First-principles data

When tetragonal FeCuYSrO$_5$ in P4/nmm is calculated with r2SCAN+U, the incompressibility is 142 GPa. We ran r2SCAN+rVV10 on Rb2SiF6 in Fm-3m and found that its incompressibility is 25 GPa. When tetragonal Rh$_2$Fe$_4$Y$_3$Ge$_2$Si$_4$ in I4/mmm is calculated with r2SCAN, the incompressibility is 131 GPa. We ran r2SCAN+U on orthorhombic manganese oxide (MnO$_2$) in Pbcn and found that its incompressibility is 229 GPa. As measured, MnO2 (phase not stated) has a bulk modulus of 340 GPa (polycrystal, adiabatic, Birch-Murnaghan fit, initial density 4.31 g/cm3, shock-wave Hugoniot). When monoclinic gallium oxide (Ga$_2$O$_3$) in Cc is calculated with r2SCAN, the incompressibility is 73 GPa. When Ga2O3 (C2/m) is measured, the bulk modulus is 182.6 GPa (single crystal, resonant ultrasound spectroscopy). When rhombohedral cobalt tin oxide (CoSnO$_3$) in R3c is calculated with r2SCAN, the incompressibility is 194 GPa. We ran r2SCAN on orthorhombic strontium thorium hydride (Sr$_2$Th$_4$H$_{13}$) in Pmm2 and found that its incompressibility is 73 GPa. When cubic ScPtZn$_2$ intermetallic in Fm$\bar{3}$m is calculated with r2SCAN, the incompressibility is 141 GPa. We ran r2SCAN on MgBe12C5N2 in R-3m and found that its incompressibility is 202 GPa. When orthorhombic Mn$_2$B is calculated with r2SCAN, the incompressibility is 221 GPa. When orthorhombic strontium copper oxide (Sr$_2$Cu$_2$O$_5$) in Pbam is calculated with r2SCAN, the incompressibility is 125 GPa. When trigonal AlSiCN in P3m1 is calculated with r2SCAN, the incompressibility is 217 GPa. We ran r2SCAN+U on rhombohedral gallium molybdenum oxide (Ga$_3$MoO$_6$) in R$\bar{3}$ and found that its incompressibility is 225 GPa. When high-temperature clinoenstatite (MgSiO$_3$) is calculated with r2SCAN, the incompressibility is 120 GPa. When it is measured, the bulk modulus is 106.9 GPa (high-pressure clinoenstatite, 300 K, isothermal, uncertainty 26 GPa). When tetragonal WBO$_4$ in I4$_1$/amd is calculated with r2SCAN, the incompressibility is 281 GPa. When monoclinic Be$_2$ZnSi$_3$N$_6$ in Pm is calculated with r2SCAN, the incompressibility is 230 GPa. When rhombohedral BiSiSe$_3$ in R$\bar{3}$ is calculated with r2SCAN+rVV10, the incompressibility is 28 GPa. We ran r2SCAN on monoclinic zirconium niobium oxide (ZrNbO$_4$) in C2/c and found that its incompressibility is 208 GPa. We ran r2SCAN on monoclinic SnPb$_3$AuKRbCs in Pc and found that its incompressibility is 15 GPa. When Al8Mn4Y in I4/mmm is calculated with r2SCAN, the incompressibility is 96 GPa. We ran r2SCAN on monoclinic vanadium oxide (V$_3$O$_4$) in P2/c and found that its incompressibility is 137 GPa. When NaV6O15 in Cm is calculated with r2SCAN, the incompressibility is 83 GPa. We ran r2SCAN on FePt2Cu in P4/mmm and found that its incompressibility is 221 GPa. When hexagonal tantalum niobium carbide (TaNbC$_2$) in P6$_3$/mmc is calculated with r2SCAN, the incompressibility is 324 GPa.